Simulation summary

compound	symmetry	case	theory	remark	result	observed
NaAlSnTeSe3	P1	-	PBEsol	-	wavenumber of the lowest-lying optical phonon at the Brillouin zone centre (negative if imaginary) 41.49 cm^-1; ε_∞ (isotropic average) 6.422; directionally averaged long-wavelength refractive index 2.534	-
zinc(II) oxide	P6_3mc	-	r2SCAN	without LO-TO splitting	highest phonon wavenumber at q = 0 (without LO–TO splitting) 564 cm^-1	-
SnCdSe2	P4/mmm	fixed CdHgSe2 cell	PET-OMat-S (machine-learned potential)	without LO-TO splitting	highest phonon wavenumber at q = 0 (without LO–TO splitting) 132 cm^-1	-
ordered MgSe0.5Te0.5	P4/mmm	sheared by +1.12% between the [100] and [001] axes	PBEsol	-	calculated E_gap 0.67 eV	-
CoScC2	Amm2	-	HSE06	doubtful: it includes the strain energy of another functional's geometry	ΔH_f -0.27 eV per atom	-
PdAu2In	I-4m2	-	PET-OMAD-S (machine-learned potential)	without LO-TO splitting	highest phonon wavenumber at q = 0 (without LO–TO splitting) 159 cm^-1	-
Pb2SSe2Te	P3m1	-	LDA	doubtful: it includes the strain energy of another functional's geometry	ΔH_f -0.07 eV per atom	-
MoW3S3Se5	P3m1	at p = 1.5 GPa	LDA	-	V/N 18.1 Å^3/atom	-
GaHg2CuTe2S2	C2	-	LDA	doubtful: it includes the strain energy of another functional's geometry	ΔH_f -0.30 eV per atom	-
beta1-AlCu3	Fm-3m	uniaxial strain ε = -1.5% along [111]	LDA	-	density of states within about 0.2 eV of the Fermi energy 0.264 states/eV per atom; average electron speed at the Fermi level 11.82 10⁵ m/s	-
CdCaH2O2F2	Pm	-	LDA	-	conduction-band effective mass 0.47 m_0	-
SrBa2S3	Immm	-	GLLB-SC	-	calculated minimum direct band gap 4.715 eV	-
BeBiO3	R3	-	r2SCAN	-	V/N 12.4 Å^3/atom	-
Pd3W	I4/mmm	uniaxial strain ε = +1% along [110]	HISS	-	calculated E_gap 0.00 eV	-
CdSb2	Pna2_1	-	PBEsol+D3(BJ)	-	hole effective mass m_h* harmonically averaged over directions 0.322 m_0	-
Ba2AgO4	I4/mmm	-	vdW-DF3-opt2	doubtful: the average over energy may be far from the value at the Fermi level itself, and can even change the other way	density of states within about 0.2 eV of the Fermi energy 0.207 states/eV per atom	-
Pt6VTa	Cmmm	-	MS-PBEl	-	net magnetic moment μ 0.14 μB per atom	-
cubic FeBaO3	Pm-3m	-	HISS	-	density of states within about 0.2 eV of the Fermi energy 0.086 states/eV per atom; spin polarization near the Fermi level 100 %; highest spin moment of any atom 3.851 Bohr magnetons	-
Pd4Ba4Te3Se	Imm2	biaxial ε_∥ = +1%, (010) plane	r2SCAN	-	V/N 28.8 Å^3/atom	-
CrInO2	R-3m	ε_biax = +1.5% in the (11-20) plane, all other strains zero	PBEsol+DMFT	-	largest screened d-shell local moment in the paramagnetic phase 2.935 Bohr magnetons; largest instantaneous d-shell moment m_inst 3.077 Bohr magnetons	-
Lu6P3TeSe2	C2/m	-	PET-MAD-S 1.6 (machine-learned potential)	-	V/N 22.3 Å^3/atom	-
Zn3HgMg2Te6	P3m1	-	HSE06	-	conduction-band effective mass 0.11 m_0	-
NbBe5O6	C2/m	-	HISS	doubtful: a missing or small moment may come from starting with too little spin, or none	density of states within about 0.4 eV of the Fermi energy 0.207 states/eV per atom	-
GaIn4AsSb4	Imm2	ε_biax = +2.4% in the (001) plane, all other strains zero	optPBE-vdW	-	E(ε) − E(0) 9.755 meV per atom; mean in-plane normal stress in the tension-positive convention 1.824 GPa	-
SnCdPb2S4	Pmm2	-	r2SCAN	-	V/N 24.5 Å^3/atom	-
TiNiIn	P63/mmc	-	PBEsol	-	calculated E_gap 0.00 eV	-
NbLa2LiO6	P2_1/c	sheared by +1.5% between the [001] and [010] axes	r2SCAN	-	wavenumber of the lowest-lying optical phonon at the Brillouin zone centre (negative if imaginary) 69.13 cm^-1	-
3C-silicon carbide	-	-	r2SCAN	-	calculated E_gap 1.72 eV	band gap 2.3 eV
RuNbK2O6	Fm-3m	-	MACE-MPA-0 (machine-learned potential)	-	ΔH_f -1.96 eV per atom	-
Sn3Ge2Si3	Cm	-	GFN1-xTB (tight binding)	-	bulk modulus B_0 64 GPa	-
VCu3	Pm-3m	-	PBEsol	-	bulk modulus B_0 155 GPa	-
AgIn2PSe2	I-4m2	+0.5% biaxial strain in the (001) plane	mBJ	-	calculated minimum direct band gap 0.925 eV	-